DFT results

compound & symmetry & case & expt. & functional & result \\
\hline
monoclinic Ba$_{2}$(O$_{2}$)$_{5}$ & C2/m, no. 12 & - & - & r2SCAN+rVV10 & incompressibility 37 GPa \\
trigonal BaNbSbO$_{6}$ & P312, no. 149 & O-site vacancy & - & the study of a defect in HSE06 (with r2SCAN's lattice and size correction) & E$_{C}$ − E$_{D}$ (HSE06) 1.58 eV; HSE06-calculated depth of the deepest anion vacancy defect level, measured from the nearer of the VBM and CBM 1.58 eV \\
orthorhombic calcium aluminum thorium oxide (CaAl$_{2}$ThO$_{6}$) & Pmc2$_{1}$, no. 26 & (001) surface plane & - & r2SCAN & E$_{surf}$ 1.6 J/m² \\
Ag4AlTe2I3 & I-4m2 & - & - & r2SCAN+rVV10 & D$_{calc}$ 5.56 g cm⁻³; formation energy with respect to competing phases 62 meV/atom; crystal binding energy relative to isolated atoms 2.87 eV atom⁻¹ \\
orthorhombic GdSI & Pmmn, no. 59 & - & - & r2SCAN+rVV10 & exfoliation energy without dispersion correction 1.6 meV/Å² \\
B2 RhAl & Pm$\bar{3}$m, no. 221 & - & - & r2SCAN & cell volume per atom 13 Å3/atom \\
LiMgInTe3 & Cc & - & - & HSE06's gap, shifted by Allen-Heine-Cardona theory (r2SCAN) and a learned potential's expansion (of a structure that only it relaxed) & band gap at room temperature using r2SCAN phonons 2.18 eV \\
tetragonal intermetallic K$_{2}$Ga$_{7}$Sn & P$\bar{4}$m2, no. 115 & - & - & r2SCAN+rVV10 & cell volume per atom 22 Å3/atom \\
tetragonal lithium beryllium oxide (Li$_{2}$Be$_{2}$O$_{3}$) & P4$_{3}$2$_{1}$2, no. 96 & - & - & r2SCAN & cell volume per atom 7 Å3/atom \\
monoclinic Ag$_{2}$CdGeSe$_{4}$ & Pc, no. 7 & - & - & r2SCAN+rVV10 & shear modulus G 13 GPa; Young's modulus 35 GPa \\
tetragonal titanium ruthenium aluminum silicide (Ti$_{2}$Ru$_{4}$AlSi) & P4/mmm, no. 123 & - & - & r2SCAN & incompressibility 245 GPa \\
monoclinic molybdenum rhodium silicide (MoRhSi$_{2}$) & P2$_{1}$, no. 4 & - & - & r2SCAN & incompressibility 203 GPa \\
cubic intermetallic Ta$_{2}$Co$_{3}$Rh$_{3}$ & Im$\bar{3}$m, no. 229 & - & - & r2SCAN & cell volume per atom 13 Å3/atom \\
triclinic Ga$_{7}$As$_{3}$O$_{18}$ & P$\bar{1}$, no. 2 & - & - & r2SCAN & D$_{calc}$ 5.90 g cm⁻³; formation energy with respect to competing phases 53 meV/atom; crystal binding energy relative to isolated atoms 4.60 eV atom⁻¹ \\
tetragonal BeGa$_{2}$GeAs$_{4}$ & I$\bar{4}$2m, no. 121 & - & - & r2SCAN+rVV10 & D$_{calc}$ 5.14 g cm⁻³; formation energy with respect to competing phases 10 meV/atom; crystal binding energy relative to isolated atoms 3.61 eV atom⁻¹ \\
triclinic nickel hafnium oxide (NiHf$_{11}$O$_{24}$) & P$\bar{1}$, no. 2 & - & - & r2SCAN & Young's modulus 256 GPa \\
Au$_{2}$TbLa$_{2}$As$_{4}$ & P4/nmm, no. 129 & - & - & r2SCAN & formation energy from the elements -1.1 eV atom⁻¹ \\
Gd3BiO6 & P-3m1 & - & - & HSE06 & computed E$_{gap}$ 3.5 eV \\
cubic AgSbO$_{3}$ & Pn$\bar{3}$, no. 201 & - & AgSbO3 (Fd-3m): volume = 13.44 Å³/atom (298 K, diffraction) & r2SCAN & cell volume per atom 14 Å3/atom \\
Ca5Mg4N6 & C2/m & (401) surface & - & r2SCAN & IP 2.5 eV \\
hexagonal Nb$_{3}$AsS$_{3}$ & P6$_{3}$/m, no. 176 & (21$\bar{3}$0) surface plane & - & r2SCAN+rVV10 & WF 4.9 eV \\
monoclinic Ca$_{5}$Ge$_{3}$O$_{11}$ & C2/m, no. 12 & - & Ca5Ge3O11 (P-1): volume = 13.60 Å³/atom (diffraction) & HSE06 & cell volume per atom 14 Å3/atom \\
rhombohedral intermetallic Sc$_{3}$Zr$_{3}$In$_{2}$ & R$\bar{3}$m, no. 166 & - & - & r2SCAN & incompressibility 81 GPa \\
cubic intermetallic Ir$_{2}$FeGa & Fm$\bar{3}$m, no. 225 & (110) surface plane & - & r2SCAN & WF 5.0 eV \\